First-principles data

PBE+U run on Eu2SmRu6Sn5 intermetallic in Immm finished: lattice parameter a = 4.589 Å, unit-cell parameter b = 9.918 Å, cell parameter along the c axis = 13.07 Å
GGA-PBEsol run on α-silicon nitride, uniaxial [0001] strain of -1.5% finished: atomic volume = 10.4 Å3/atom; vs measured: unstrained Si3N4 (P31c): volume 10.49 Å³/atom (diffraction)
PBE+D3(BJ) run on VPtS4 (vanadium platinum sulfide) in P2/m, at a pressure of 0.5 GPa finished: maximum distance from Pt to its first-shell neighbors = 2.408 Å, relative change in volume ΔV/V_0 = -1.034 %
GFN1-xTB (tight binding) run on AlB5P6 in Cm (remark: without LO-TO splitting) finished: highest-frequency Γ mode without LO–TO splitting = 735 cm^-1
GGA-PBE run on InGaNSb in P3m1, ε_biax = +2% in the (0001) plane finished: atomic volume = 23.4 Å3/atom
LDA run on Co10NiCu intermetallic in P3m1 finished: calculated energy band gap = 0.00 eV
GGA-PBEsol run on magnesium tin nitride in R3m finished: lowest q = 0 optical phonon frequency ν_opt (minus sign if imaginary) = 118.7 cm^-1
LDA run on antifluorite Li2Te in Fm-3m finished: calculated energy band gap = 2.38 eV
HSE06@PBE run on ordered W0.75Mo0.25Se2 in Pmm2, +1.6% strain along [100], no Poisson relaxation finished: calculated energy band gap = 1.34 eV
PBE+D3(BJ) run on beta-Sn3N4 in P63/m finished: bulk elastic modulus = 106 GPa; vs measured: Sn3N4 (γ, spinel, Fd-3m): bulk modulus 149 GPa (equation of state)
GGA-PBE run on Ni3Ru2Al3 intermetallic in Pmm2 finished: calculated energy band gap = 0.00 eV
GGA-PBEsol run on Tl2TeCl6 in Fm-3m, +2% strain along [001], no Poisson relaxation finished: calculated energy band gap = 2.19 eV